Compound; Symmetry; Case; experiment; Theory; Remark; Result
GeN₄Si₂; Pm, monoclinic; -0.75% biaxial strain parallel to (010); -; PBE; -; average volume per atom 11.1 Å3/atom
AlRhTi₂; P4/mmm, tetragonal; -; -; MACE-MPA-0 (machine-learned potential); doubtful: it relaxed to a cell whose proportions differ from the given one's by over 8%; formation energy -0.58 eV atom⁻¹
K2AgBi; Cmcm; -; -; PBEsol; -; CBM effective mass 0.16 m0
Mg₃SSe₅Zn₃; Cm, monoclinic; +2.25% biaxial strain parallel to (001); -; r2SCAN; -; "unit-cell parameter a 7.193 Å; b lattice parameter 12.46 Å; c 6.992 Å; theoretical density 3.925 g/cm³; nearest-neighbor distance averaged over all atoms 2.476 Å; minimum first-shell distance around Zn 2.424 Å"
ordered Hf₀.₃₇₅Ti₀.₆₂₅N; Pmmm, orthorhombic; -; -; PET-OMAD-S (machine-learned potential); -; formation energy -1.93 eV atom⁻¹
GaLiSSe; -; freestanding sheet, lattice fixed to that of InGaSSe; -; PBE; doubtful; avg. NN distance at the Li site (4 neighbors) 2.553 Å
TlGaSeTe; P63mc; -; -; r²SCAN+rVV10; doubtful; near-Fermi-level density of states (DOS, window half-width ≈ 0.2 eV) 0.053 states/eV per atom
Cd8S5Se3; P3m1; -; -; PBEsol; without LO-TO splitting; top zone-centre optical mode 290 1/cm
FeSeTe; Pmn2₁, orthorhombic; under uniaxial strain of +1.5% in the [010] direction, other dimensions fixed; -; PBEsol; -; lowest zone-center optical phonon frequency (negative if imaginary) 121.1 1/cm
ordered Al₀.₅In₀.₅GaS₃; R3, rhombohedral; ε_[11-20] = +3%, uniaxial; -; GW (G0W0 from PBEsol); -; calculated lowest direct bandgap 2.001 eV
Zn2PCl; P3m1; +3% biaxial strain in the (0001) plane, other dimensions held; -; HSE06; -; calculated band gap 0.56 eV
Fe2Co4TlGa; R-3m; -; -; PET-OMat-S (machine-learned potential); -; "G_Hill 58.05 GPa; VRH-averaged elastic modulus E 155.1 GPa; C11 266.4 GPa; C12 111.1 GPa; C13 107.5 GPa; C33 236.7 GPa"
PdPtSi; F-43m, cubic; -; -; PBE; without LO-TO splitting; top zone-centre optical mode 313 1/cm
lead chloride; P4₂/mnm, tetragonal; -; PbCl2 (orthorhombic, Pnma): band gap 4.88 eV (298 K); HSE06@PBE; -; calculated lowest direct bandgap 4.019 eV
CoNi₄Si₁₀; Immm, orthorhombic; -1.2% biaxial strain parallel to (001); -; PBEsol; -; "unit-cell parameter a 3.754 Å; b lattice parameter 5.276 Å; c 19.18 Å; theoretical density 5.023 g/cm³; nearest-neighbor distance averaged over all atoms 2.297 Å; minimum first-shell distance around Si 2.292 Å"
Fe₃Rh; Fm-3m, cubic; -; -; PBEsol; -; "theoretical density 9.245 g/cm³; nearest-neighbor distance averaged over all atoms 2.508 Å; unit-cell parameter a 5.792 Å; avg. NN distance at the Rh site (8 neighbors) 2.508 Å"
CoMnNiPd; Pmm2, orthorhombic; ε_biax = +2.25% in the (100) plane, all other strains zero; -; PBEsol; -; "near-Fermi-level density of states (DOS, window half-width ≈ 0.2 eV) 0.784 states/eV per atom; average band velocity magnitude at EF 2.954 10⁵ m/s; electron spin polarization in an energy window around EF -47.31 %; highest spin magnetic moment among all atomic sites 3.342 Bohr magnetons; strain energy Es 16.50 meV/atom; average in-plane normal stress (+ tensile, − compressive) 9.121 GPa"
titanium; Im-3m, cubic; -; -; WC; -; "near-Fermi-level density of states (DOS, window half-width ≈ 0.2 eV) 2.310 states/eV per atom; average band velocity magnitude at EF 2.964 10⁵ m/s"
Al₃BIn₂N₆; P3m1, trigonal; -; -; revPBE; doubtful: the gap is so narrow that the bands may be inverted; orientationally averaged effective hole mass (harmonic average) 0.522 m0
ZrW2; Fd-3m; -2.4% biaxial strain in the (001) plane; -; EAM (force field); without LO-TO splitting; top zone-centre optical mode 276 1/cm
ordered Ta₁.₅Nb₀.₅S₅; P4mm, tetragonal; -; -; MACE-MPA-0 (machine-learned potential); -; average volume per atom 34.8 Å3/atom
selenium; P3₁21, trigonal; -1% biaxial strain parallel to (0001); unstrained Se (P3221): smallest direct gap 1.95 eV (at an unstated temperature); HSE06; -; calculated lowest direct bandgap 1.053 eV
β-germanium nitride; P6₃/m, hexagonal; under uniaxial strain of +3.6% in the [1-100] direction, other dimensions fixed; -; PBEsol; doubtful; "orientationally averaged effective hole mass (harmonic average) 3.889 m0; strain energy Es 14.08 meV/atom"
Al₃AsPSb; Cm, monoclinic; +4.5% biaxial strain parallel to (001); -; SevenNet-l3i5 (machine-learned potential); -; "strain energy Es 29.60 meV/atom; average in-plane normal stress (+ tensile, − compressive) 4.126 GPa"